Computed values

Within r²SCAN, Mg3S2SeTe3Zn3 [Cm] (uniaxial [010] strain of +1%) is found to have a lattice parameter along the a axis of 18.13 Å, a length of lattice vector b of 4.250 Å, a cell length c of 8.487 Å, a density of 4.153 g/cc, a mean nearest-neighbour (NN) spacing of 2.502 Å and a shortest Mg nearest-neighbour distance of 2.501 Å. MoNb [C2/m] was studied in MACE-MPA-0 (machine-learned potential), where its E_form equals -0.1 eV/atom. B3N2P [I-4m2] (uniaxial [100] strain of +4.5%, laterally clamped) was studied in AM05, where its computed band gap equals 0.9 eV. wurtz-stannite CdCu2S4Si (uniaxial [010] strain of +1.5%) was studied in r²SCAN, where its E(ε) − E(0) equals 1.065 meV/atom and its uniaxial stress (+ tensile, − compressive) equals 1.195 GPa. AlH6Ni [R-3] was studied in PET-OMat-S (machine-learned potential), where its volume per atom equals 8 Å³/atom. ordered In0.75Ga0.25Sb [I-42m] was studied in GGA-PBEsol, where its bulk modulus B equals 45 GPa. Within LDA, ordered CdS0.75Te0.25 [Cm] (uniaxial [100] strain of -0.5%) is found to have a volume per atom of 26 Å³/atom. Within PET-OMAD-S+D3(BJ) (machine-learned potential), Al3AsSb2 [I-4m2] is found to have a volume per atom of 26 Å³/atom. Within r²SCAN, Cd7S3Te4 [Imm2] is found to have a frequency of the lowest Γ-point optical mode (negative values denote imaginary frequencies) of 24.27 cm-1. Within HSE, Mo7Al [Cmmm] is found to have a computed band gap of 0.0 eV. Within r2SCAN+D4, inverse perovskite InLa3O (uniaxial [110] strain of +2.25%) is found to have a volume per atom of 26 Å³/atom. wurtzite InP [P63mc] (under biaxial strain of -3% in the (10-10) plane) was studied in evGW0@PBEsol, where its computed smallest valence-to-conduction band gap at the same k-point equals 1.387 eV. In the lab, InP (P63mc) shows a band gap of 1.42 eV (nanostructure, 300 K, photoluminescence). NbO6ScSr2 [C2/m] was studied in r²SCAN, where its computed band gap equals 3.5 eV. Ga2AlP3 [I-4m2] (+3% biaxial strain in the (001) plane) was studied in GFN1-xTB (tight binding), where its E(ε) − E(0) equals 11.98 meV/atom and its mean in-plane stress (negative in compression) equals 2.808 GPa. chalcopyrite AgAlSe2 was studied in LDA, where its E_form equals -0.6 eV/atom. HfSe3Sr [P-1] was studied in r²SCAN, where its electron band mass equals 0.42 m_e. Within MACE-MPA-0 (machine-learned potential), Br3CsPb [I4/mcm] is found to have a volume per atom of 42 Å³/atom. In experiments on Br3CsPb (Pnma), the volume is 39.66 Å³/atom (293 K, diffraction). Within HSE12, BC2In2 [I4/mmm] is found to have a computed band gap of 0.0 eV. ordered Cd0.6Hg0.4S0.6Se0.4 [R3m] was studied in HISS, where its computed band gap equals 1.1 eV. Within LDA, CuRh3 [P4/mmm] (remark: doubtful: it includes the strain energy of another functional's geometry) is found to have an E_form of 0.1 eV/atom. Within r²SCAN, B2CGdNi2 [I4/mmm] is found to have a density of electronic states g(E) within roughly 0.2 eV on either side of the Fermi level of 0.421 states/eV per atom, a spin polarization near EF of 2.93 % and a maximum local spin moment of 6.932 Bohr magnetons. Ca6Se3Te2S [C2/m] was studied in GGA-PBEsol (remark: doubtful), where its electron band mass equals 0.37 m_e. AlCuNiZr [P63mc] was studied in vdW-DF3-opt1, where its density of electronic states g(E) within roughly 0.2 eV on either side of the Fermi level equals 0.604 states/eV per atom. Within r2SCAN+D3(BJ), Li2LaAlO4 [I-42m] (+2.4% biaxial strain in the (110) plane, other dimensions held) is found to have an E(ε) − E(0) of 10.34 meV/atom and a mean in-plane stress (negative in compression) of 5.847 GPa.